DFT results

Co2RuO4 [Imma], +2% uniaxial strain along [010] / PBE / net magnetization 0.4 μB/atom
Sn2CoRu [P2_1, No. 4], (010) biaxial strain, ε = -0.5% / PBE (remark: doubtful) / density of states within about 0.2 eV of the Fermi energy 0.518 states/eV per atom / spin polarization near EF -49.16 %
Al2CO [R3m] / PBE / mass density 2.924 g/cm³ / average nearest-neighbour interatomic distance 1.924 Å / lattice parameter along the a axis 3.247 Å / lattice parameter c 15.29 Å / average Al-site bond length (4 nearest neighbors) 1.967 Å [lab value: Al2CO (wurtzite type, P63mc): density = 3.09 g/cm³ (X-ray density, x-ray diffraction)]
ZnCdMgO3 [P3m1, No. 156] / HSE06 / calculated direct gap Eg,dir 1.298 eV
Ba4Mg2In2Si3Ge [Fmm2], -0.5% uniaxial strain along [001] / PBEsol / cell volume per atom 30 Å³/atom
WTa4C5 [C2/m, No. 12] / PET-OMAD-S (machine-learned potential) / E_f -0.5 eV atom⁻¹
BiNaS2 [R-3m, No. 166] / PBEsol (remark: doubtful) / hole effective mass (harmonic mean over directions) 0.806 m₀
TiCa2GeN4 [I-4, No. 82], (001) biaxial strain, ε = -3% / mBJ (remark: doubtful: the gap is so narrow that the bands may be inverted) / hole effective mass (harmonic mean over directions) 1.849 m₀
InAuSe2 [P3m1, No. 156] / PBE+D3(BJ) (remark: doubtful) / average vF 3.745 10⁵ m/s
SnO2 [P6222] / mBJ / calculated direct gap Eg,dir 4.438 eV [lab value: SnO2 (P42/mnm): band gap = 3.5 eV (n-type electrode)]
NbTaK2O6 [Fm-3m, No. 225] / PBEsol (remark: doubtful) / hole effective mass (harmonic mean over directions) 1.451 m₀
La2TiO5 [Pnma] / r²SCAN / cell volume per atom 15 Å³/atom [lab value: volume = 15.46 Å³/atom (293 K, diffraction)]
Ga4As3Sb [R3m, No. 160], under biaxial strain of -2.4% in the (0001) plane, other dimensions fixed / PBEsol / strain energy per atom 15.09 meV/atom / mean biaxial stress (tension positive) -4.255 GPa
SnTiTe4 [P-3m1, No. 164] / PBE+D3(BJ) / calculated VBM–CBM gap 0.0 eV
MnCdTe2 [P4/mmm, No. 123] / PBE (remark: not the ground state) / cell volume per atom 27 Å³/atom
SnCdP2 [R3m, No. 160] / PBE / density of states within about 0.2 eV of the Fermi energy 0.129 states/eV per atom
Zn3Cd5S4Se4 [Cm, No. 8] / r²SCAN / lattice parameter along the a axis 27.18 Å / cell length b 4.104 Å / lattice parameter c 7.136 Å / mass density 5.036 g/cm³ / average nearest-neighbour interatomic distance 2.491 Å / conventional-cell β 95.11 deg
cubic perovskite PbCsBr3, shear strain of +4.5% between the [110] and [001] directions / GW (G0W0@PBE) / calculated direct gap Eg,dir 2.466 eV
In2PAs [P-4m2] / MACE-MPA-0 (machine-learned potential) / minimum optical phonon frequency ω_min at the Γ point (imaginary modes negative) 65.13 1/cm
CaB6 [Pm-3m] / PET-OMAD-S (machine-learned potential) / cell volume per atom 10 Å³/atom [lab value: volume = 10.21 Å³/atom (diffraction)]
TbN [Fm-3m, No. 225] / PBEsol / net magnetization 3.1 μB/atom [lab value: saturation moment per atom = 3.15 μB (0 K)]
RuHfSn2O6 [C2/m, No. 12] / PBEsol / net magnetization 0.2 μB/atom
C15 V2Zr [Fd-3m, No. 227], (001) biaxial strain, ε = -1.2% / r²SCAN (remark: without LO-TO splitting) / ω_max(Γ) 226 1/cm
Pt2Ti2GeSi [Pmn2_1, No. 31], -0.5% [010] uniaxial strain / MACE-MPA-0 (machine-learned potential) / cell volume per atom 15 Å³/atom